Computed values

revTPSS predicts that NaCl-type lutetium monosulfide (remark: without LO-TO splitting) has a highest zone-center phonon frequency of 292 cm⁻¹.
PET-OMat-S (machine-learned potential) gives cubic ruthenium diselenide (remark: without LO-TO splitting) a highest zone-center phonon frequency of 267 cm⁻¹.
r2SCAN+D3(BJ) gives Sr2CaMoO6 (space group I4/m) (remark: without LO-TO splitting) a highest zone-center phonon frequency of 815 cm⁻¹.
GGA-PBEsol gives beta-Sn (space group I41/amd) (remark: without LO-TO splitting) a highest zone-center phonon frequency of 132 cm⁻¹. Experiment gives it a highest zone-centre phonon of 132.5 cm⁻¹ (β-Sn, Γ5 mode, neutron scattering).
EAM (force field) gives Fe2CoNi (space group P4/mmm) (on the lattice of Fe2CoPd) (remark: without LO-TO splitting) a highest zone-center phonon frequency of 234 cm⁻¹.
SevenNet-l3i5 (machine-learned potential) gives Bi1 Pb3 Rb2 (space group R-3m, No. 166) (remark: without LO-TO splitting) a highest zone-center phonon frequency of 64 cm⁻¹.
PET-OMat-S+D3(BJ) (machine-learned potential) predicts that Ag1 F6 Ga1 K2 (space group Fm-3m, No. 225) (remark: without LO-TO splitting) has a highest zone-center phonon frequency of 526 cm⁻¹.
GGA-PBEsol gives Ba1 O6 Pb1 Ti2 (space group P4mm, No. 99) (remark: without LO-TO splitting) a highest zone-center phonon frequency of 731 cm⁻¹.
rVV10 gives Al1 As1 B1 N1 (space group P-6m2, No. 187) (remark: without LO-TO splitting) a highest zone-center phonon frequency of 923 cm⁻¹.
GGA-PBEsol gives hcp Ru (space group P63/mmc) (remark: without LO-TO splitting) a highest zone-center phonon frequency of 264 cm⁻¹.
PW91 predicts that gallium mononitride (GaN) (remark: without LO-TO splitting) has a highest zone-center phonon frequency of 679 cm⁻¹. Experimentally, it has a highest zone-centre phonon of 692 cm⁻¹ (300 K, inelastic x-ray scattering).
MACE-MPA-0 (machine-learned potential) predicts that Ge1 O8 Si2 Sn1 (space group Imm2, No. 44) (remark: without LO-TO splitting) has a highest zone-center phonon frequency of 872 cm⁻¹.
PET-MAD-S 1.6 (machine-learned potential) gives Hf2Au (space group I4/mmm) (remark: without LO-TO splitting) a highest zone-center phonon frequency of 155 cm⁻¹.
optB88-vdW gives titanium disulphide (TiS₂) (space group P-3m1, No. 164) (lattice fixed to that of ZrS₂) (remark: without LO-TO splitting) a highest zone-center phonon frequency of 287 cm⁻¹.
SevenNet-0 (machine-learned potential) gives As4 Au1 Gd2 (space group P-4m2, No. 115) (remark: without LO-TO splitting) a highest zone-center phonon frequency of 160 cm⁻¹.
r²SCAN predicts that In1 N4 Sc1 Y2 (space group P4mm, No. 99) (remark: without LO-TO splitting) has a highest zone-center phonon frequency of 620 cm⁻¹.